{"formula": "HfY2MgO6(010) slab", "sg": "P21/c", "case": "5.7 Å thick film", "xc": "HSE06 hybrid DFT", "calculated Eg (direct) [eV]": 4.451}
{"formula": "Ga3In2AsSb4(11-20) slab", "sg": "R3m", "case": "8.8 Å thick film", "xc": "HSEsol", "calculated Eg (direct) [eV]": 1.408}
{"formula": "Ca2H3Br", "sg": "P-3m1", "case": "(11-20) surface, 11.6 Å film", "xc": "DFT-LDA", "calculated Eg (direct) [eV]": 1.884}
{"formula": "ordered AlAs0.25Sb0.75(11-20) slab", "sg": "P3m1", "case": "4.3 Å thick film", "xc": "EV93", "calculated Eg (direct) [eV]": 1.815}
{"formula": "RhNaK2F6(110) slab", "sg": "Fm-3m", "case": "8.9 Å thick film", "xc": "HSE06 hybrid DFT", "calculated Eg (direct) [eV]": 4.070}
{"formula": "Ga6Se5S", "sg": "Cm", "case": "nanosheet, 1-layer", "xc": "HSE06+D3(BJ)", "calculated Eg (direct) [eV]": 3.050}
{"formula": "SnTeS4", "sg": "P2/m", "case": "nanosheet, N = 4 layers", "xc": "PBEsol+D3(BJ)", "calculated Eg (direct) [eV]": 1.084}
{"formula": "dichlorodioxomolybdenum(VI) (MoO2Cl2)", "sg": "Cc", "xc": "HSE06 hybrid DFT", "calculated Eg (direct) [eV]": 3.221}
{"formula": "Sn2ZrS6", "sg": "P-31m", "case": "nanosheet, 1-layer", "xc": "HSE06+D3", "calculated Eg (direct) [eV]": 2.016}
{"formula": "dilithium oxide (Li2O)", "sg": "Fm-3m", "case": "(311)-oriented surface, 5.5 Å thick film", "xc": "HSE06 hybrid DFT", "calculated Eg (direct) [eV]": 3.541}
{"formula": "AgScSe2(001) slab", "sg": "P212121", "case": "6.5 Å thick film", "xc": "HSE06 hybrid DFT", "calculated Eg (direct) [eV]": 2.970}
{"formula": "Al4GaP2As3(100) slab", "sg": "Imm2", "case": "4.0 Å thick film", "xc": "r2SCAN meta-GGA", "calculated Eg (direct) [eV]": 2.453}
{"formula": "Sn4HfSSe9", "sg": "Cm", "case": "nanosheet, 1-layer", "xc": "HSE06+D3", "calculated Eg (direct) [eV]": 1.532}
{"formula": "CaSnO3", "sg": "Pnma", "case": "(100) surface, 11.4 Å film", "xc": "r2SCAN meta-GGA", "calculated Eg (direct) [eV]": 2.177}
{"formula": "HfSnPtSe6", "sg": "R3", "case": "sheet, 1 layer", "xc": "HSE06+D3(BJ)", "calculated Eg (direct) [eV]": 2.047, "directionally averaged hole effective mass (harmonic mean) [m_0]": 0.307}
{"formula": "MgZn2O3", "sg": "P-3m1", "xc": "TM", "calculated Eg (direct) [eV]": 1.934, "measured": "MgZn2O3 (alloy, P63mc): band gap = 3.99 eV (film, optical transmission)"}
{"formula": "phosphonium bromide (PH4Br)", "sg": "P4/nmm", "xc": "r2SCAN+D3(BJ)", "calculated Eg (direct) [eV]": 4.734}
{"formula": "InBi3S6(010) slab", "sg": "P21/m", "case": "4.0 Å thick film", "xc": "HSEsol", "calculated Eg (direct) [eV]": 2.132}
{"formula": "GaAgOS(001) slab", "sg": "P21/c", "case": "14.6 Å thick film", "xc": "HISS", "calculated Eg (direct) [eV]": 3.139}
{"formula": "chalcopyrite Ga0.5Al0.5As", "sg": "I-42d", "xc": "DFT-LDA", "calculated Eg (direct) [eV]": 1.154}
{"formula": "SnPb4Se4Te(11-20) slab", "sg": "R-3m", "case": "8.7 Å thick film", "xc": "HSE06 hybrid DFT", "calculated Eg (direct) [eV]": 1.502, "measured": "bulk SnPb4Se4Te (alloy, Fm-3m): band gap = 0.14 eV (300 K, handbook value)"}
{"formula": "Pb3S2Se", "sg": "P21/m", "case": "(010) surface, 8.4 Å film", "xc": "HSE12s", "calculated Eg (direct) [eV]": 2.013}
{"formula": "RaI4", "sg": "P-1", "xc": "HISS", "calculated Eg (direct) [eV]": 2.711}
{"formula": "YInSnBr6", "sg": "P312", "xc": "DFT (PBEsol)", "calculated Eg (direct) [eV]": 2.776}
{"formula": "Cs5F4Cl(110) slab", "sg": "C2/m", "case": "8.1 Å thick film", "xc": "HISS", "calculated Eg (direct) [eV]": 6.086}
{"formula": "AuPb2I7(100) slab", "sg": "P-1", "case": "8.6 Å thick film", "xc": "HSE06 hybrid DFT", "calculated Eg (direct) [eV]": 1.822}
{"formula": "Ga3AlAs3Sb", "sg": "R3m", "xc": "HSEsol", "calculated Eg (direct) [eV]": 0.634}
{"formula": "ordered Cd0.5Hg0.5Te", "sg": "P21/c", "xc": "HSE12", "calculated Eg (direct) [eV]": 1.450}
{"formula": "PdRb2F6(111) slab", "sg": "Fm-3m", "case": "9.9 Å thick film", "xc": "DFT (PBEsol)", "calculated Eg (direct) [eV]": 2.365}
{"formula": "Mg2SrF6(11-20) slab", "sg": "P-31m", "case": "5.2 Å thick film", "xc": "HSEsol", "calculated Eg (direct) [eV]": 8.344}
{"formula": "trimagnesium dibismuthide (Mg3Bi2)", "sg": "R-3c", "case": "(0001)-oriented surface, 14.3 Å thick film", "xc": "r2SCAN meta-GGA", "calculated Eg (direct) [eV]": 0.758}
{"formula": "Sn2BaO3(110) slab", "sg": "C2/c", "case": "15.0 Å thick film", "xc": "HSE06 hybrid DFT", "calculated Eg (direct) [eV]": 2.025}